Simulation summary

TlSe-type thallium indium ditelluride by HSE06+D3 => unit-cell edge length a 8.310 angstrom, c lattice constant 7.115 angstrom [lab value: a = 8.494 Å]
CsOs2O6 (Fd-3m) by SCAN => unit-cell edge length a 10.123 angstrom [lab value: a = 10.149 Å (β-pyrochlore)]
GdIn3 (Pm-3m) by RPBE => unit-cell edge length a 4.737 angstrom [lab value: a = 4.606 Å (powder, 297 K, X-ray diffraction)]
α-Ce3Al by HSE06+D3 => unit-cell edge length a 6.931 angstrom, c lattice constant 5.294 angstrom [lab value: a = 7.05, c = 5.462 Å (α, A3)]